Calculated properties

Compound & Space group & Theory & Remark & Result & experiment \\
\hline
Fe₂AlB₂ MAB phase & - & MS2 & - & total magnetic moment per atom 0.6 Bohr magnetons per atom & net moment 0.48 μB/atom (at 2 K, by magnetometry, on a single crystal) \\
TeMoO₆ & P4mm & SevenNet-l3i5 (machine-learned potential) & without LO-TO splitting & highest Γ-point phonon frequency 834 cm⁻¹ & - \\